SOGGA11 predicts that YZrCu2In2 in P-6m2, hexagonal has a DOS near E_F (about ±0.2 eV) of 0.820 states/eV per atom.
r²SCAN predicts that Na4BrCl3 in Pm-3m, cubic has a volume per atom of 22.9 Å3/atom.
DD-PBE0 gives YTlSe2 in P63/mmc, hexagonal (-2% biaxial strain parallel to (0001)) a calculated bandgap of 1.86 eV.
PET-MAD-S 1.6 (machine-learned potential) gives LiZrRhPb in F-43m, cubic a formation energy from the elements of -0.54 eV atom⁻¹.
PET-OMAD-S (machine-learned potential) predicts that LaAgCdP2 in P3m1, trigonal (remark: without LO-TO splitting) has a highest-frequency Γ mode without LO–TO splitting of 275 cm-1.
PET-MAD-S 1.6 (machine-learned potential) gives Cu2Al in C2/m, monoclinic (at the lattice parameters of Ag2Al) a lowest optical phonon frequency at Γ (imaginary shown as negative) of 52.76 cm-1.
HSE predicts that CsIrTe2 in R-3m (+1.5% uniaxial strain along [0001]) has a calculated minimum direct energy gap of 1.639 eV.
PET-OMAD-S+D3(BJ) (machine-learned potential) gives LiAgGa2Te4 in I-42m a volume per atom of 28.1 Å3/atom.
SevenNet-l3i5+D3(BJ) (machine-learned potential) gives CsRbLi4Sb2 in Pmm2, orthorhombic (remark: doubtful: it relaxed to a cell whose proportions differ from the given one's by over 8%) a G_VRH of 10.60 GPa, a Young's modulus (Voigt–Reuss–Hill average) of 26.93 GPa, a Hill-averaged Poisson ratio of 0.271, a longitudinal sound speed in the polycrystalline material of 3.099 km s⁻¹, a polycrystalline transverse sound velocity of 1.738 km s⁻¹ and a θ_D^el of 187.5 K.
PET-OMat-S (machine-learned potential) gives Mg2Rh3In in Cmmm a volume per atom of 15.8 Å3/atom.
HSE predicts that CaSnO3 in Imma, orthorhombic has a volume per atom of 12.5 Å3/atom. In the lab, CaSnO3 (Pm-3m) shows a volume of 10.97 Å³/atom (diffraction).
vdW-DF3-opt2 predicts that TiNbNi in Ima2, orthorhombic has a volume per atom of 14.9 Å3/atom.
GGA-PBEsol predicts that BeAlGaTe3Se in P1, triclinic (remark: doubtful) has a static ε_r of 11.5.
rev-vdW-DF2 predicts that InTi2C in R3m, rhombohedral has a formation energy from the elements of -0.71 eV atom⁻¹.
WC gives AgSbSn in I4mm a DOS near E_F (about ±0.2 eV) of 0.482 states/eV per atom.
HISS gives V2TaSn in Cmcm, orthorhombic (at the lattice parameters of Ti2TaSn) a DOS near E_F (about ±0.2 eV) of 0.572 states/eV per atom.
HSE gives CsNaLiP in R3m, rhombohedral (at the lattice parameters of CsNaLiAs) a calculated minimum direct energy gap of 0.761 eV.
PET-OMAD-S (machine-learned potential) predicts that Cs3Ag3Sb2 in R-3m, rhombohedral (remark: without LO-TO splitting) has a highest-frequency Γ mode without LO–TO splitting of 197 cm-1.
HSE06+D3 gives GaBrI2 in Cm a mean distance d_avg of the 4 nearest atoms from the Ga site of 2.534 angstrom.
DFT-LDA predicts that TiPtHg in P4/nmm, tetragonal ([100], [001] shear strain component = +2.4%) has a DOS near E_F (about ±0.2 eV) of 0.904 states/eV per atom, a ΔE vs. the undeformed cell of 2.181 meV/atom and a shear stress of 1.814 GPa.
HSE gives Cd5Hg2S6Se in Imm2, orthorhombic (under uniaxial strain of +2% in the [100] direction) a lowest optical phonon frequency at Γ (imaginary shown as negative) of 25.00 cm-1.
PET-OMAD-S (machine-learned potential) predicts that Ge5C in I-4m2 has a volume per atom of 18.7 Å3/atom.
HSE gives Zr4Sc2C3 in C2/m, monoclinic a formation energy from the elements of -0.71 eV atom⁻¹.
HSE gives Sc2Te in P63mc, hexagonal a volume per atom of 26.2 Å3/atom.